DFT results

r2SCAN run on Sr3SiO in Imma finished: volume = 25.6 Å³/atom; vs measured: Sr3SiO (Pnma): volume = 25.54 Å³/atom (diffraction)
SCAN run on Cu3Au-type Pt3Cd finished: volume = 15.6 Å³/atom
PET-OMAD-S (machine-learned potential) run on YAuCuSi2 in I-4m2 finished: lowest optical phonon at the zone centre (negative if imaginary) = 87.81 cm⁻¹
MACE-MPA-0 (machine-learned potential) run on KGaH in R-3m finished: bulk modulus = 20 GPa